formula & space group & system & functional & volume [Å³/atom] & expt. \\
\hline
Lu$_{3}$HgSn$_{6}$ & Cmmm & - & r2SCAN+rVV10 & 24 & - \\
Y$_{2}$MoO$_{3}$(SeO$_{3}$)$_{3}$ & P$\bar{1}$ & - & DFT-r2SCAN & 13 & volume = 13.04 Å³/atom (298 K, diffraction) \\
Cu16InAl15Se16S16 & C2 & - & r2SCANh & 20 & - \\
SrCo2Ge2 & I4/mmm & - & DFT-r2SCAN & 18 & - \\
Cu$_{2}$GeTe$_{2}$Se & Cmc2$_{1}$ & - & r2SCAN+rVV10 & 25 & - \\
CrS$_{2}$ & P$\bar{3}$m1 & - & r2SCAN+rVV10 & 17 & - \\
PbPa15N16 & Im-3m & no spin & DFT-r2SCAN & 15 & - \\
Ti5TaC6 & C2/m & - & DFT-r2SCAN & 10 & - \\
ordered HgTe$_{0.2}$Se$_{0.8}$ & P3m1 & - & DFT-PBEsol & 30 & - \\
Nd$_{5}$Co$_{2}$O$_{12}$ & C2/m & - & DFT-r2SCAN & 14 & - \\
Nb$_{3}$B$_{2}$ & P4/mbm & - & DFT-PBEsol & 12 & - \\
Ge$_{2}$Te$_{3}$ & P$\bar{3}$1m & - & DFT-r2SCAN & 31 & - \\
Zr4C2O & C2/m & - & r2SCAN+rVV10 & 14 & - \\
Ti$_{7}$GeV$_{16}$O$_{56}$ & R$\bar{3}$ & - & DFT-r2SCAN & 15 & - \\
Cu3Au-type Mn$_{3}$Sb & - & - & DFT-r2SCAN & 16 & - \\
Ba$_{6}$Sb$_{3}$O$_{2}$ & I4/mmm & - & DFT-r2SCAN & 36 & - \\